With PET-OMat-S (machine-learned potential), we obtain for In6GaPAs6 [No. 160] a shear modulus (Hill average) of 27.00 GPa, a Young's modulus (Hill average) of 68.73 GPa, an elastic constant C11 of 89.83 GPa, an elastic constant C12 of 31.61 GPa, an elastic constant C13 of 27.31 GPa and an elastic constant C33 of 101.6 GPa.
With PET-MAD-S 1.6 (machine-learned potential), we obtain for ordered PbS0.5Se0.5 [No. 129] (biaxially strained by -1.5% in the (001) plane) an energy relative to the unstrained cell of 5.592 meV/atom and a mean in-plane stress, positive in tension of -2.209 GPa.
Calculations on zinc-blende Si0.5Ge0.5 [No. 216] with GGA-PBEsol yield a calculated smallest direct gap of 1.576 eV.
With MACE-MPA-0 (machine-learned potential), we obtain for Ga2InC2 [No. 139] an energy of formation of 0.87 eV per atom.
With GGA-PBEsol, we obtain for Ga2NAs [Pm] (on the lattice of Ga2NP) a density of states within about 0.4 eV of the Fermi level of 0.086 states/eV per atom.
Calculations on SrGeTi2O6 [No. 99] with MACE-MPA-0 (machine-learned potential) (remark: doubtful: it relaxed to a cell whose proportions differ from the given one's by over 8%; without LO-TO splitting) yield a top optical phonon of 802 cm⁻¹.
Calculations on Sr2ZrRuO6 [No. 87] (biaxially strained by -2.4% in the (100) plane) with GGA-PBE yield a net moment of 0.20 μB per atom.
With HSE06@PBE, we obtain for Zn3S2Se [No. 146] a calculated smallest direct gap of 2.872 eV.
Calculations on Nb6AlAs [No. 200] with PBE+D2 yield a density of states within about 0.2 eV of the Fermi level of 1.226 states/eV per atom.
Calculations on B1 YN with vdW-DF2 yield a volume of 15.6 Å³ per atom. When it is measured, the volume is 14.50 Å³/atom (diffraction).
Calculations on HfCr2Pd9 [No. 139] with GGA-PBE yield a lattice constant a of 3.963 Å and a lattice constant c of 23.58 Å.
With r²SCAN, we obtain for Ba2SrTi3O9 [No. 25] (uniaxially strained by -0.5% along [100]) a lattice constant a of 3.940 Å, a lattice constant b of 11.89 Å, a lattice constant c of 4.031 Å, a density of 5.714 g/cm³, a mean distance to the nearest neighbour of 2.087 Å and a shortest distance from Ba to its first shell of neighbours of 2.780 Å.
Calculations on CaLaCoO4 [No. 19] with PBE+U yield an energy of formation of -2.79 eV per atom.
Calculations on Ti3Nb3SnSb [R3] with GGA-PBEsol yield a volume of 17.6 Å³ per atom.
Calculations on CaCu5-type YCo5 (uniaxially strained by -0.75% along [0001]) with GGA-PBEsol yield a density of states within about 0.2 eV of the Fermi level of 1.591 states/eV per atom, a spin polarisation near the Fermi level of -75.44 %, a largest spin moment on one atom of 1.452 μB, an energy relative to the unstrained cell of 0.600 meV/atom and a uniaxial stress, positive in tension of -1.755 GPa. When unstrained YCo5 (CaCu5 type, P6/mmm) is measured, the ordered moment is 1.77 μB (for Co, 2c site, neutron diffraction).
Calculations on an ultrathin sheet of Sc2Te3 (uniaxial strain of +2% parallel to the shortest primitive vector, no Poisson relaxation) with GGA-PBE yield a mean distance to the nearest neighbour of 2.890 Å, a height between the outermost atoms of 6.838 Å, a shortest distance from Te to its first shell of neighbours of 2.848 Å and a longest distance from Te to its first shell of neighbours of 3.089 Å.